First-principles data

According to HSE, ottemannite (tin sesquisulfide) (space group #62) (+1.5% uniaxial strain along [010]) has a lowest optical phonon at the zone centre (negative if imaginary) of 23.17 cm⁻¹. At the rev-vdW-DF2 level, monoclinic AlB₃N₄ (space group #6) (-0.5% uniaxial strain along [001]) shows a calculated smallest direct gap of 3.647 eV. At the HSE level, tetragonal Ba₂Zn (space group #140) shows an elastic constant C33 of 28.60 GPa, an elastic constant C44 of 1.55 GPa, a Poisson's ratio (Hill average) of 0.341, a longitudinal speed of sound in a polycrystal of 2.179 km/s, a transverse speed of sound in a polycrystal of 1.071 km/s and an elastic Debye temperature of 100.4 K. At the PBEsol on HSE06 bands+SOC level, YPtSb (space group F-43m) (-2.25% uniaxial strain along [111]) shows an electron mobility at 300 K (mean over directions) of 364.0 cm²/(V s), an electron mobility at 300 K (along the stress) of 291.0 cm²/(V s), an electron mobility at 300 K (across the stress, on average) of 400.5 cm²/(V s), a hole mobility at 300 K (mean over directions) of 3568 cm²/(V s), a hole mobility at 300 K (along the stress) of 5769 cm²/(V s) and a hole mobility at 300 K (across the stress, on average) of 2468 cm²/(V s). When unstrained YPtSb (F-43m) is measured, the hole mobility is 300 cm²/(V s) (350 K, Hall mobility, Hall effect). At the GGA-PBEsol level, monoclinic Ca₂Mg₄Te₃S₃ (space group #12) shows a hole mass (harmonic mean over directions) of 0.390 m_e, a shear modulus (Hill average) of 26.94 GPa, a Young's modulus (Hill average) of 66.92 GPa, a highest zone-centre vibration of the computed cell of 320.3 cm⁻¹, an energy of mixing from CaMg2S3 and CaMg2Te3 in the P-3m1 structure of 86.23 meV/atom and a Poisson's ratio (Hill average) of 0.242. According to r²SCAN, rhombohedral DyAlO₃ (dysprosium aluminate) (space group #167) has a largest spin moment on one atom of 4.886 μB. In experiments on DyAlO3 (Pnma), the ordered moment is 8.2 μB (for Dy, 1.5 K). At the PET-MAD-S 1.6 (machine-learned potential) level, YCu2Sn (space group Fm-3m) shows an elastic constant C44 of 34.98 GPa, a Poisson's ratio (Hill average) of 0.330, a longitudinal speed of sound in a polycrystal of 3.985 km/s, a transverse speed of sound in a polycrystal of 2.009 km/s and an elastic Debye temperature of 256.0 K. At the GGA-PBEsol level, hexagonal LaRuP (space group #194) shows a Drude plasma energy (mean over directions) of 4.287 eV, a Drude plasma energy (in the basal plane) of 4.716 eV, a Drude plasma energy (along c) of 3.264 eV, a resistivity times mean free path, ρλ (mean over directions) of 12.08 10⁻¹⁶ Ω m², a resistivity times mean free path, ρλ (in the basal plane) of 10.90 10⁻¹⁶ Ω m² and a resistivity times mean free path, ρλ (along c) of 15.38 10⁻¹⁶ Ω m². At the r²SCAN level, rhombohedral CsNa₂InCl₆ (space group #146) shows a calculated smallest direct gap of 4.198 eV. According to r²SCAN, TaNbCu3Al3 (space group P4mm) (+3% biaxial strain in the (001) plane) (remark: without LO-TO splitting) has a highest zone-center phonon of 314 cm⁻¹. At the CHGNet 0.3.0 (machine-learned potential) level, B2 RuAl (space group Pm-3m) (-3% uniaxial strain along [111]) shows a lowest optical phonon at the zone centre (negative if imaginary) of 153.3 cm⁻¹. According to r²SCAN, monoclinic Nb₂Ti₂CN (space group #6) (on the lattice of Hf2Ti2CN) has a mean distance to the nearest neighbour of 2.154 Å and a mean distance from the Nb site to its 3 nearest neighbours of 2.224 Å. According to rVV10, rhombohedral ZrSHCl (space group #160) (-2.4% uniaxial strain along [1-100]) has a lowest optical phonon at the zone centre (negative if imaginary) of 174.0 cm⁻¹. At the r²SCAN level, SrAl2Se4 (space group P4/nbm) shows a mean electronic relative permittivity of 4.893, a long-wavelength refractive index (mean over directions) of 2.212 and a birefringence (extraordinary less ordinary index) of 0.141. According to r²SCAN, La3YS6 (space group P3m1) has a lowest optical phonon at the zone centre (negative if imaginary) of 53.60 cm⁻¹, a mean electronic relative permittivity of 6.257, a long-wavelength refractive index (mean over directions) of 2.501 and a birefringence (extraordinary less ordinary index) of -0.040. At the GFN1-xTB (tight binding) level, tetragonal AlP (aluminum phosphide) (space group #136) shows an energy relative to the zinc blende structure of 41.79 meV/atom.